Simulation summary

## tetragonal ZnIn2Se4 [P-42m], (001) plane strained biaxially by -2%
PBEsol results
calculated lowest direct bandgap: 0.936 eV
lab value: unstrained ZnIn2Se4 (alloy, I-42m): smallest direct gap 1.82 eV

## rhombohedral NaKSe [R-3m]
r2SCAN results
calculated lowest direct bandgap: 2.055 eV

## Pb4CdSTe4 [R3m]
HSE03 results
calculated lowest direct bandgap: 0.902 eV

## orthorhombic AlB2As3 [Imm2]
DSH results
calculated lowest direct bandgap: 1.531 eV

## orthorhombic TiGeO4 [P2_12_12]
PBEsol results
calculated lowest direct bandgap: 2.265 eV

## rhombohedral Al2O3 [R3m], +3% biaxial (0001) strain at constant perpendicular cell length
vdW-DF3-opt2 results
calculated lowest direct bandgap: 3.455 eV
lab value: unstrained Al2O3 (R-3c): band gap 8.8 eV

## IrBr3 [C2/m]
LDA results
calculated lowest direct bandgap: 1.371 eV

## monoclinic MgZn3SSe3 [Cm]
TASK results
calculated lowest direct bandgap: 3.257 eV

## trigonal Mg2Pb4Se5Te [P3m1]
evGW0@r2SCAN results
calculated lowest direct bandgap: 1.986 eV

## chalcopyrite CuBSe2, uniaxially strained by -3% along [110]
RS-DDH results
calculated lowest direct bandgap: 2.381 eV

## tetragonal BeZnTe2 [P-4m2]
PBE0 results
calculated lowest direct bandgap: 3.501 eV

## ScSi2NbO8 [I-4m2]
DD-r2SCANH results
calculated lowest direct bandgap: 5.415 eV

## trigonal LiLaTe2 [P-3m1]
HSE06 results
calculated lowest direct bandgap: 2.164 eV

## orthorhombic Hg2ZnSeTe2 [Imm2], P = 3 GPa
HSE06 results
calculated lowest direct bandgap: 0.522 eV

## orthorhombic InGaAsP [I2_12_12_1]
HISS results
calculated lowest direct bandgap: 1.708 eV

## Al7As5Sb2 [I-4m2]
r2SCAN results
calculated lowest direct bandgap: 1.387 eV

## orthorhombic SrPbTi2O6 [Pmm2], in the CaPbTi2O6 lattice
HSE06 results
calculated lowest direct bandgap: 4.288 eV

## Ag2TiF6 [P-31m]
PBEsol results
calculated lowest direct bandgap: 2.523 eV

## cubic BeO2 [Pa-3]
ωB97X results
calculated lowest direct bandgap: 12.67 eV

## AlB3N4 [P-4m2], +2.4% biaxial strain in the (001) plane
r2SCAN+D3(BJ) results
calculated lowest direct bandgap: 3.815 eV

## rhombohedral KNbO3 [R3m]
GLLB-SC results
calculated lowest direct bandgap: 5.303 eV

## orthorhombic In2GaAlAs4 [Amm2]
HISS+SOC results
calculated lowest direct bandgap: 1.173 eV

## K2TlVSe4 [I-42m]
HSE06 results
calculated lowest direct bandgap: 2.195 eV

## tetragonal MgZnS2 [I-42d], P = 2 GPa
PBEsol results
calculated lowest direct bandgap: 2.808 eV